monoclinic AlIn<sub>2</sub>GaN<sub>2</sub>As<sub>2</sub> [P2] by PBE → lattice constant a 5.308 Å, lattice constant b 5.350 Å, lattice constant c 5.398 Å, density 5.461 g/cm³, mean distance to the nearest neighbour 2.183 Å, β of the conventional cell 90.85 °
monoclinic Ge<sub>8</sub>S<sub>3</sub>Se<sub>2</sub>Te<sub>3</sub> [C2/m] by r2SCAN → lattice constant a 26.83 Å, lattice constant b 4.018 Å, lattice constant c 7.066 Å, density 5.340 g/cm³, mean distance to the nearest neighbour 2.635 Å, β of the conventional cell 95.96 °
monoclinic CrPS<sub>4</sub> [C2/m], (001)-plane biaxial strain: -1.5% by rev-vdW-DF2 → lattice constant a 10.73 Å, lattice constant b 7.113 Å, lattice constant c 6.153 Å, density 2.990 g/cm³, mean distance to the nearest neighbour 2.110 Å, shortest distance from Cr to its first shell of neighbours 2.374 Å; vs experiment: CrPS4 (C2/m): a = 10.857, b = 7.248, c = 6.142 Å (powder X-ray diffraction, on the paper's own axes); unstrained CrPS4 (C2): density = 2.88 g/cm³ (directly measured density)
thiospinel NiCo<sub>2</sub>S<sub>4</sub> by PBEsol → lattice constant a 9.196 Å, density 5.207 g/cm³, mean distance to the nearest neighbour 2.159 Å, shortest distance from Ni to its first shell of neighbours 2.136 Å, longest distance from Ni to its first shell of neighbours 2.136 Å; vs experiment: a = 9.392 Å (powder)
wurtzite AlAs [P6<sub>3</sub>mc], (0001)-plane biaxial strain: +1.5% by LDA → lattice constant a 4.042 Å, lattice constant c 6.500 Å, density 3.680 g/cm³, mean distance to the nearest neighbour 2.456 Å, shortest distance from As to its first shell of neighbours 2.456 Å, longest distance from As to its first shell of neighbours 2.465 Å; vs experiment: unstrained AlAs (zincblende, F-43m): density = 3.76 g/cm³
Ga3Ge [P63/mmc] by PBE → lattice constant a 5.978 Å, lattice constant c 4.929 Å, density 6.136 g/cm³, mean distance to the nearest neighbour 2.977 Å
hexagonal ordered CuS<sub>0.5</sub>Se<sub>0.5</sub> [P-6m2], under 6 GPa by PBE → lattice constant a 3.854 Å, lattice constant c 16.57 Å, density 5.565 g/cm³, mean distance to the nearest neighbour 2.265 Å, shortest distance from Cu to its first shell of neighbours 2.225 Å, longest distance from Cu to its first shell of neighbours 2.415 Å
tetragonal Sr<sub>2</sub>HfTiO<sub>6</sub> [P4/mmm] by PBEsol → lattice constant a 5.644 Å, lattice constant c 4.023 Å, density 6.448 g/cm³, mean distance to the nearest neighbour 2.137 Å, shortest distance from Sr to its first shell of neighbours 2.822 Å, longest distance from Sr to its first shell of neighbours 2.834 Å
BaSrZrSnO6 [F-43m] by LDA → lattice constant a 8.154 Å, density 6.504 g/cm³, mean distance to the nearest neighbour 2.203 Å, shortest distance from Sn to its first shell of neighbours 2.030 Å, longest distance from Sn to its first shell of neighbours 2.030 Å
Sm2Fe14Ga3C2 [C2/m] by PBE → lattice constant a 9.763 Å, lattice constant b 8.649 Å, lattice constant c 6.517 Å, β of the conventional cell 98.30 °
monoclinic Zr<sub>4</sub>Nb<sub>2</sub>CN<sub>5</sub> [Pm], (100)-plane biaxial strain: -1% by PBEsol → lattice constant a 5.582 Å, lattice constant b 3.158 Å, lattice constant c 7.712 Å, density 7.728 g/cm³, mean distance to the nearest neighbour 2.222 Å, shortest distance from Nb to its first shell of neighbours 2.207 Å
InGaAl4N6 [P3m1], at 5 GPa by PBEsol → lattice constant a 3.158 Å, lattice constant c 15.44 Å, density 4.689 g/cm³, mean distance to the nearest neighbour 1.899 Å, shortest distance from N to its first shell of neighbours 1.858 Å, longest distance from N to its first shell of neighbours 2.049 Å
Sc3In2N5 [R-3m], +1.5% biaxial strain in the (0001) plane by PBE → lattice constant a 3.313 Å, lattice constant c 39.04 Å, density 5.834 g/cm³, mean distance to the nearest neighbour 2.294 Å, shortest distance from Sc to its first shell of neighbours 2.273 Å, longest distance from Sc to its first shell of neighbours 2.306 Å
hexagonal close-packed Al, (0001)-plane biaxial strain: +0.5% by PBEsol → lattice constant a 2.841 Å, lattice constant c 4.710 Å, density 2.721 g/cm³, mean distance to the nearest neighbour 2.841 Å, shortest distance from Al to its first shell of neighbours 2.841 Å, longest distance from Al to its first shell of neighbours 2.870 Å; vs experiment: unstrained Al (fcc, Fm-3m): density = 2.7 g/cm³
monoclinic ordered InTe<sub>0.5</sub>Se<sub>0.5</sub> [Cm], uniaxial strain ε = -2.4% along [100] by PBE+D3(BJ) → lattice constant a 21.16 Å, lattice constant b 4.215 Å, lattice constant c 8.929 Å, density 5.653 g/cm³, mean distance to the nearest neighbour 2.719 Å, shortest distance from In to its first shell of neighbours 2.656 Å
hexagonal Pd<sub>2</sub>Si [P6<sub>3</sub>/mmc], under 3 GPa by r2SCAN → lattice constant a 4.152 Å, lattice constant c 5.595 Å, density 9.578 g/cm³, mean distance to the nearest neighbour 2.523 Å, shortest distance from Pd to its first shell of neighbours 2.397 Å, longest distance from Pd to its first shell of neighbours 2.797 Å; vs experiment: Pd2Si (P-62m) at ambient pressure: density = 9.59 g/cm³
trigonal ordered Sn<sub>0.375</sub>Ge<sub>0.375</sub>Si<sub>0.25</sub> [P3m1] by PBE → lattice constant a 4.251 Å, lattice constant c 13.98 Å, density 4.781 g/cm³, mean distance to the nearest neighbour 2.535 Å
orthorhombic CsCrF<sub>5</sub> [Pmc2<sub>1</sub>] by PBE+U → lattice constant a 5.710 Å, lattice constant b 8.161 Å, lattice constant c 11.17 Å
rhombohedral FeCoC<sub>2</sub>O<sub>6</sub> [R-3], (0001)-plane biaxial strain: -0.8% by LDA → lattice constant a 4.562 Å, lattice constant c 14.50 Å, density 4.476 g/cm³, mean distance to the nearest neighbour 1.439 Å, shortest distance from O to its first shell of neighbours 1.288 Å, longest distance from O to its first shell of neighbours 1.288 Å
hexagonal WCoGe [P-62m], ferromagnetically ordered by PBE → lattice constant a 6.049 Å, lattice constant c 3.865 Å, density 12.83 g/cm³, mean distance to the nearest neighbour 2.427 Å
trigonal Li<sub>6</sub>CdIn<sub>5</sub> [P3m1], (0001)-plane biaxial strain: -0.8% by PBEsol → lattice constant a 4.697 Å, lattice constant c 11.70 Å, density 5.406 g/cm³, mean distance to the nearest neighbour 2.851 Å, shortest distance from Cd to its first shell of neighbours 2.811 Å, longest distance from Cd to its first shell of neighbours 2.879 Å
trigonal Sn<sub>2</sub>PtS<sub>6</sub> [P-3m1] by PBE+D3(BJ) → lattice constant a 3.632 Å, lattice constant c 16.41 Å, density 5.534 g/cm³, mean distance to the nearest neighbour 2.517 Å
monoclinic Y<sub>3</sub>Sc<sub>4</sub>N<sub>7</sub> [C2/m], (001)-plane biaxial strain: -3.6% by PBE → lattice constant a 10.62 Å, lattice constant b 3.195 Å, lattice constant c 10.17 Å, density 5.269 g/cm³, mean distance to the nearest neighbour 2.242 Å, shortest distance from Y to its first shell of neighbours 2.326 Å
trigonal Hf<sub>5</sub>VC<sub>4</sub> [P-3m1] by PBEsol → lattice constant a 3.205 Å, lattice constant c 15.80 Å, density 11.72 g/cm³, mean distance to the nearest neighbour 2.194 Å